Calculated properties

- NiAs-type niobium(II) sulfide (space group P6_3/mmc, #194), -0.75% uniaxial strain along [11-20]: hybrid DFT (HSE06) volume 15 Å³/atom; vs experiment: unstrained NbS (P63/mmc): volume 15.42 Å³/atom (diffraction)
- Fe4Pt3Pd2 (space group C2/m, #12): BEEF-vdW (remark: doubtful: it includes the strain energy of another functional's geometry) formation energy -0.1 eV/atom
- Mn13Fe3 (space group Amm2), -1.2% biaxial strain in the (100) plane: SevenNet-0 (machine-learned potential) energy relative to the unstrained cell 1.341 meV/atom, mean in-plane stress, positive in tension -1.712 GPa
- Fe3Mn2Pt4Ni3 (space group P2/m, #10): DFT (r2SCAN) (remark: not the ground state; doubtful: it includes the strain energy of another functional's geometry) formation energy -0.3 eV/atom
- scandium oxyiodide (ScOI) (space group Pmmn, #59): LDA (VWN) mean electron effective mass 1.35 m_e
- LaHg2Al (space group Fm-3m, #225): DFT (PBEsol) volume 24 Å³/atom
- Zn3SSeTe (space group Imm2, #44): MACE-MPA-0 (machine-learned potential) lowest optical phonon at the zone centre (negative if imaginary) 49.20 cm⁻¹
- vanadium oxyphosphate (VPO5) (space group P4/nmm, #129), started as P4/n: LDA+U volume 11 Å³/atom; vs experiment: VPO5 (Pnma): volume 11.87 Å³/atom (diffraction)
- Fr2HfCl6 (space group P-3m1, #164): PET-MAD-S 1.6 (machine-learned potential) formation energy -2.3 eV/atom
- Zr2In (space group Cmcm, #63): DFT (LDA) calculated band gap 0.0 eV
- K5AuCl4 (space group C2/m, #12): hybrid DFT (HSE06) calculated smallest direct gap 3.937 eV
- Y2Ga2Sn2N (space group I4/mmm, #139): PET-MAD-S 1.6 (machine-learned potential) formation energy -0.6 eV/atom
- In2Al3As3P2 (space group Imm2): DFT (r2SCAN) formation energy -0.5 eV/atom
- BeZn3Se4 (space group P-43m), +3% uniaxial strain along [001], other dimensions held: DFT (r2SCAN) hole mass (harmonic mean over directions) 0.355 m_e, energy relative to the unstrained cell 5.775 meV/atom, uniaxial stress, positive in tension 2.866 GPa
- MgSc4InC2 (space group P-6m2, #187): PET-OMat-S (machine-learned potential) (remark: without LO-TO splitting) highest zone-center phonon frequency 481 cm-1
- C4H8N3O4As (space group P1, #1), at 1 GPa: PET-MAD-S 1.6+D3(BJ) (machine-learned potential) volume 9 Å³/atom
- WTaCo3Ir (space group R3m, #160): MACE-MPA-0 (machine-learned potential) volume 13 Å³/atom
- brucite-type H2CoO2: rev-vdW-DF2 density of states within about 0.2 eV of the Fermi level 0.918 states/eV per atom, spin polarisation near the Fermi level -99.88 %, largest spin moment on one atom 2.612 μB
- Ba2HfS4 (space group Pbam, #55): mBEEF mean electron effective mass 0.61 m_e
- CaLaSe2 (space group P4/mmm): hybrid DFT (HSE06) elastic Debye temperature 292.9 K
- Co (space group P4132): MACE-MPA-0 (machine-learned potential) volume 11 Å³/atom; vs experiment: Co (Fm-3m): volume 11.13 Å³/atom (diffraction)
- marcasite iron disulphide (space group Pnnm, #58): hybrid DFT (HSE06) calculated smallest direct gap 3.057 eV
- Pb4MnSe2Te3 (space group I4mm), +2.4% biaxial strain in the (001) plane: WC (remark: not the ground state) largest spin moment on one atom 4.622 μB
- Na2MnF6 (space group P-31m, #162), no spin: DFT (r2SCAN) calculated band gap 0.0 eV
- YTiH6 (space group Fm-3m, #225): SevenNet-l3i5 (machine-learned potential) longitudinal speed of sound in a polycrystal 6.468 km/s, transverse speed of sound in a polycrystal 3.144 km/s, elastic Debye temperature 420.4 K
- MnFe5CoGe (space group P2/m, #10), +1% biaxial strain in the (100) plane: hybrid DFT (HSE06) net magnetic moment 2.5 μB/atom
- Rh4CuZnGa2 (space group P4/mmm, #123), P4/mmm order with 67% unlike pairs: DFT (r2SCAN) lattice constant a 4.219 Å, lattice constant c 5.964 Å, density 10.63 g/cm³, mean distance to the nearest neighbour 2.582 Å
- TiVCu (space group Cmmm, #65): DFT (PBEsol) density 6.658 g/cm³, mean distance to the nearest neighbour 2.599 Å, lattice constant a 3.497 Å, lattice constant b 11.96 Å, lattice constant c 3.873 Å, mean distance from the V site to its 12 nearest neighbours 2.684 Å
- C16H30Si2 (space group P-1, #2), at 1 GPa: DFT (PBEsol) hole mass (harmonic mean over directions) 2.724 m_e
- Ba2SnI6 (space group R-3m, #166), on the lattice of Sr2SnI6: PBE0 calculated band gap 3.0 eV
- MoIrAu (space group P2_1/m, #11): DFT (r2SCAN) mean distance from the Au site to its 12 nearest neighbours 2.804 Å
- Cu2GaAlO4 (space group P-3m1), +1.6% biaxial strain in the (0001) plane, other dimensions held: PBE0 calculated smallest direct gap 4.129 eV